Bi1 Ge2 Sb1 Te5 (Cm, monoclinic), (010) facet, 12.1 Å film / PBEsol / ionization energy 4.59 eV
rock-salt LaSe (Fm$\bar{3}$m, cubic), (110) facet, 12.7 Å film / PBE / calculated E$_{g}$ 0.00 eV; vs experiment: bulk LaSe (NaCl type, Fm-3m): band gap = 0 eV (a metal, no gap)
Pa1 Sb2, (100)-oriented film, about 9 Å thick / PBEsol / unit cell dimension a 4.283 Å / lattice constant b 8.604 Å / average nearest-neighbor distance 3.013 Å / height difference Δz between the highest and lowest atoms 6.723 Å
cubic TiC / PBEsol / cell volume per atom 9.9 Å³/atom; vs experiment: volume = 10.13 Å³/atom (diffraction)
S6 Sn2 Ti1 (C2/m, monoclinic), freestanding sheet, 1 layer / PET-OMAD-S+D3(BJ) (machine-learned potential) / heat of formation -0.71 eV per atom
Hg2 S1 Te1 (P$\bar{4}$m2, tetragonal), Br substitutional on S, under -0.5% of biaxial strain in the (001) plane, 12.5% Br / PBE / unit cell dimension a 4.461 Å / lattice parameter c 6.475 Å / average bond length at the dopant site (4 nearest neighbors) 3.122 Å / relative change in volume per atom 2.017 %
LiSbTe2 (P-3m1), (10-10) surface, 11.1 Å film / PBEsol / average nearest-neighbor distance 2.894 Å / separation of the film's two opposite outermost atomic planes 9.794 Å / minimum distance between any two atoms 2.843 Å
Cd1 Mg5 O6 (C2/m, monoclinic), (100) facet, 9.2 Å film / PBE / average nearest-neighbor distance 2.082 Å / separation of the film's two opposite outermost atomic planes 8.092 Å / minimum distance between any two atoms 2.035 Å